DFT results

- CdZr (P4/nmm), (110) slab, 8.7-Å-thick slab: r2SCAN+SOC density of states within about 0.2 eV of the Fermi level 0.798 states/eV per atom
- Al₅SnSr₅ (P6̄m2), neutral Al-site vacancy (6-fold site), 44-atom cell, μi = μi(pure element): SCAN+rVV10 (remark: doubtful: it includes the strain energy of another functional's geometry) defect formation energy 1.7 eV
- CuGeLa₃S₇ (P6₃): HSE06 computed widest gap near the Fermi level 2.713 eV, computed gap between filled and empty levels 2.713 eV [experimental value: band gap 2.57 eV]
- CCo₂CrGa (P4/mmm), neutral Ga-site vacancy, 30-atom cell, μi = μi(pure element): HSE06 (remark: doubtful: it includes the strain energy of another functional's geometry) defect formation energy 1.3 eV
- Cu2ZnSiSe4 (Pmn21), Te substituting for Cu, 1 in 8: HSE06 (remark: doubtful: this method may have relaxed the cell to another structure than the given one) computed widest gap near the Fermi level 1.133 eV [experimental value: undoped Cu2ZnSiSe4 (wurtz-stannite, Pmn21): band gap 2.2 eV (indirect, E parallel to c, extrapolated to 0 K)]
- Cd₂SeTe₇Zn₆ (Pmm2): PBEsol onset of strong absorption (10 per μm) 2.191 eV, reflectance at 589 nm 32.68 %, refractive index at 589 nm 3.631, refractive index at 193 nm 1.320
- B₂Ba₃Rh₇ (C2/m), neutral Rh-site vacancy (6-fold site), calculated in a cell of 36 atoms: PBEsol density of states within about 0.4 eV of the Fermi level 0.836 states/eV per atom
- Al₄Fe₃Zn (P4/mmm), neutral C at an interstitial site, 32-atom cell, μi = μi(pure element): BEEF-vdW (remark: doubtful: it includes the strain energy of another functional's geometry) defect formation energy 0.8 eV
- AlGaS₂Se (Cc): PET-OMat-S (machine-learned potential) volume 26 Å³ per atom
- Sc2HfIr2 (P-3m1), neutral B interstitial, 45-atom cell: HSE06 density of states within about 0.4 eV of the Fermi level 0.492 states/eV per atom
- Li2IrCl6 (R-3), S substituting for Cl, 16.7% S: HSE06 net spin moment of the cell 2 μB, largest spin moment on one atom 0.775 μB
- potassium hexachloromanganate(IV) (K₂MnCl₆) (Fm3̄m): HSE06 computed widest gap near the Fermi level 1.872 eV, computed gap between filled and empty levels 1.872 eV, largest spin moment on one atom 3.279 μB